Calculated properties

Within PET-MAD-S 1.6 (machine-learned potential), AlCTaZr (Cm) is found to have a B<sub>0</sub> of 139 GPa. CuHf<sub>2</sub>Zr (P4/mmm) was studied in PBEsol, where its B<sub>0</sub> equals 120 GPa. In<sub>2</sub>SSiTe<sub>2</sub> (P3m1) was studied in HSE06, where its B<sub>0</sub> equals 25 GPa. nickel monoboride (Cmcm) was studied in r2SCAN, where its B<sub>0</sub> equals 276 GPa. Within PET-MAD-S 1.6 (machine-learned potential), AuCu<sub>2</sub>Zr (Pmm2) (remark: doubtful: it relaxed to a cell whose proportions differ from the given one's by over 8%) is found to have a B<sub>0</sub> of 123 GPa. As measured, YSe (Fm-3m) has a bulk modulus of 82 GPa (powder, high-pressure energy-dispersive XRD). rock-salt YSe (Fm-3m) was studied in PET-OMAD-S (machine-learned potential), where its B<sub>0</sub> equals 77 GPa. Ag<sub>4</sub>Br<sub>3</sub>I (I-42m) was studied in PET-OMat-S (machine-learned potential), where its B<sub>0</sub> equals 27 GPa. Within PET-MAD-S 1.6+D3(BJ) (machine-learned potential), At<sub>2</sub>HY (P6<sub>3</sub>/mmc) is found to have a B<sub>0</sub> of 29 GPa. Within PBEsol, Sr2PdGa3 (P-6m2) is found to have a B<sub>0</sub> of 50 GPa. Within PBEsol, WPt2Cu (P4/mmm) is found to have a B<sub>0</sub> of 258 GPa. La2PdCu (P4/mmm) was studied in PBEsol, where its B<sub>0</sub> equals 66 GPa. BeCu<sub>2</sub>GeS<sub>4</sub> (I-42m) was studied in PET-OMAD-S (machine-learned potential), where its B<sub>0</sub> equals 87 GPa. Within LDA, PdBaAs (P-6m2) (on the lattice of LiBaAs) is found to have a B<sub>0</sub> of 60 GPa. Within PBEsol, GeHf<sub>5</sub>N<sub>8</sub> (R-3m) is found to have a B<sub>0</sub> of 216 GPa. Within PET-OMat-S (machine-learned potential), Hf<sub>2</sub>InN (P6<sub>3</sub>/mmc) is found to have a B<sub>0</sub> of 140 GPa. NTaV<sub>2</sub> (C2/m) was studied in PBEsol, where its B<sub>0</sub> equals 252 GPa. Within MACE-MPA-0+D3(BJ) (machine-learned potential), Cu<sub>2</sub>LaO<sub>4</sub>Sc (P-3m1) is found to have a B<sub>0</sub> of 118 GPa. Na8SeS3 (Pm-3m) was studied in PBEsol, where its B<sub>0</sub> equals 29 GPa. CuGd<sub>3</sub>O<sub>6</sub> (P-1) was studied in SevenNet-l3i5+D3(BJ) (machine-learned potential), where its B<sub>0</sub> equals 130 GPa. AlGaS2Te (Cc) was studied in PET-OMAD-S (machine-learned potential), where its B<sub>0</sub> equals 28 GPa. Within PBEsol, Co<sub>4</sub>Mn<sub>3</sub>Zn (R-3m) is found to have a B<sub>0</sub> of 228 GPa. AgK<sub>2</sub>Rb<sub>3</sub>Sb<sub>2</sub> (R-3m) was studied in revPBE0, where its B<sub>0</sub> equals 14 GPa. Within PBEsol, Ge<sub>4</sub>NbV (C2/m) is found to have a B<sub>0</sub> of 151 GPa. MgPb<sub>2</sub>S<sub>2</sub>Se (I4/mmm) was studied in PET-OMAD-S (machine-learned potential), where its B<sub>0</sub> equals 52 GPa.